compound & space group & functional & result & experimental value \\
\hline
LaNiC2 (lanthanum nickel carbide) & Amm2 & PET-OMAD-S (machine-learned potential) & isotropic shear modulus μ (Hill approximation) 84.88 GPa; VRH-averaged elastic modulus E 212.4 GPa; Poisson's ratio (Hill) 0.251; longitudinal acoustic velocity (polycrystalline average) 6.138 km s⁻¹; transverse acoustic velocity v_T in polycrystalline form 3.537 km s⁻¹; Debye temperature Θ_D from the average sound velocity 490.4 K & Debye temperature = 450 K (orthorhombic Amm2, ceramic, calorimetric, specific heat) \\
ZrPtZn2 & F-43m & PET-OMAD-S (machine-learned potential) & isotropic shear modulus μ (Hill approximation) 27.09 GPa; VRH-averaged elastic modulus E 76.55 GPa; C11 157.0 GPa; C12 141.1 GPa; C44 57.62 GPa; Poisson's ratio (Hill) 0.413 & - \\
Cs3FrI4 & Cmmm & PET-MAD-S 1.6 (machine-learned potential) & isotropic shear modulus μ (Hill approximation) 4.34 GPa; VRH-averaged elastic modulus E 11.02 GPa; Poisson's ratio (Hill) 0.269; longitudinal acoustic velocity (polycrystalline average) 1.883 km s⁻¹; transverse acoustic velocity v_T in polycrystalline form 1.059 km s⁻¹; Debye temperature Θ_D from the average sound velocity 89.34 K & - \\
Au4Ge2Zn & P4/mmm & PET-OMat-S (machine-learned potential) & isotropic shear modulus μ (Hill approximation) 8.54 GPa; VRH-averaged elastic modulus E 24.81 GPa; C11 101.4 GPa; C12 69.53 GPa; C13 86.32 GPa; C33 105.7 GPa & - \\